First-principles data

## LiBiZr₂O₆ (P4/mmm)
SevenNet-0+D3(BJ) (machine-learned potential) results
volume: 14.0 Å³/atom

## InAl₂As₃ (P3m1)
GFN1-xTB (tight binding) results
volume: 23.1 Å³/atom

## LaYAl₂O₆ (I4̄2m)
PET-OMAD-S (machine-learned potential) results
volume: 10.5 Å³/atom

## Cu2InGaO4 (Pmma), +4.5% uniaxial strain along [001]
PBE results
volume: 13.2 Å³/atom

## ordered Hf₀.₅Zr₀.₅S₁.₅Se₀.₅ (P3m1)
PBE+D3(BJ) results
volume: 22.3 Å³/atom

## CaPbSe₂ (R3̄m)
MACE-MPA-0 (machine-learned potential) results
volume: 28.5 Å³/atom

## Cd2CrMoO8 (I-4m2)
MACE-MPA-0 (machine-learned potential) results
volume: 14.4 Å³/atom

## ordered Si₂.₅Ge₀.₅P₄ (Pm)
SevenNet-0 (machine-learned potential) results
volume: 21.3 Å³/atom

## ordered WS₁.₂₅Se₀.₇₅ (Pm)
PET-OMAD-S+D3(BJ) (machine-learned potential) results
volume: 17.4 Å³/atom

## δ-WN (P-6m2), +1.2% uniaxial strain along [1-100]
PBE results
volume: 10.4 Å³/atom
measured: unstrained WN (P-6m2): volume 10.23 Å³/atom (diffraction)

## LiZnH₂ (P4/mmm)
LAK results
volume: 9.7 Å³/atom

## Al₂Pb (I4/mmm)
rev-vdW-DF2 results
remark: doubtful: it relaxed to a cell whose proportions differ from the given one's by over 8%
volume: 23.6 Å³/atom

## La₂CoNbS₆ (P4/mmm)
MACE-MPA-0 (machine-learned potential) results
volume: 20.4 Å³/atom

## Sn2PbSeTe2 (P3m1)
PET-OMat-S (machine-learned potential) results
volume: 32.2 Å³/atom

## Zn2As2O7 (C2/m)
r2SCAN results
volume: 11.9 Å³/atom
measured: Zn2As2O7 (C2/c): volume 12.13 Å³/atom (240 K, diffraction)

## TiGeSiO₆ (P2)
PBEsol results
volume: 16.7 Å³/atom

## 8H-SiC (P6₃mc), uniaxial strain ε = -4.5% along [0001]
r2SCAN+D3(BJ) results
volume: 9.9 Å³/atom
measured: unstrained SiC (8-layer polytype, P63mc): volume 10.34 Å³/atom (diffraction)

## CoNiGeSi (P21)
PBEsol results
volume: 11.5 Å³/atom

## ErAuAl (F4̄3m)
r2SCAN results
remark: doubtful
volume: 23.3 Å³/atom

## zinc blende CdS (F4̄3m), uniaxial strain ε = +0.75% along [111]
PBE results
volume: 26.0 Å³/atom
measured: unstrained CdS (F-43m): volume 24.81 Å³/atom (diffraction)

## cubic Laves phase CaAl₂, under 0.5 GPa
LAK results
volume: 21.0 Å³/atom
measured: CaAl2 (Fd-3m) at ambient pressure: volume 21.49 Å³/atom (diffraction)

## GeSiO4 (I-4), +2.25% biaxial strain in the (001) plane
r2SCAN results
volume: 15.8 Å³/atom

## kyanite (Al₂SiO₅)
PET-MAD-S 1.6 (machine-learned potential) results
volume: 9.2 Å³/atom
measured: volume 9.17 Å³/atom (298 K, diffraction)

## rock-salt LaAs (Fm-3m), -3.6% biaxial strain in the (001) plane
LDA results
volume: 26.2 Å³/atom
measured: unstrained LaAs (Fm-3m): volume 28.72 Å³/atom (diffraction)

## YGa₃ (Pm3̄m)
LDA results
volume: 18.0 Å³/atom

## TiNbMo2 (Fm-3m)
PBEsol results
volume: 15.8 Å³/atom

## PdNiGe2 (Pmn21), +0.5% uniaxial strain along [100]
PET-MAD-S 1.6 (machine-learned potential) results
volume: 14.8 Å³/atom

## Ba₃Hf₂SnO₉ (P3̄m1)
MACE-MPA-0 (machine-learned potential) results
volume: 14.8 Å³/atom

## hexagonal-diamond Ge (P63/mmc)
AM05 results
volume: 23.5 Å³/atom
measured: Ge (Fd-3m): volume 22.63 Å³/atom (diffraction)

## ZrTi2VO8 (Cmm2)
PET-OMat-S (machine-learned potential) results
volume: 11.2 Å³/atom

## InGaN2 (P3m1)
revPBE+D3(BJ) results
volume: 13.4 Å³/atom

## Ge₂BiSbTe₅ (P1), P1 ordering, 44% unlike pairs
PBEsol results
volume: 30.8 Å³/atom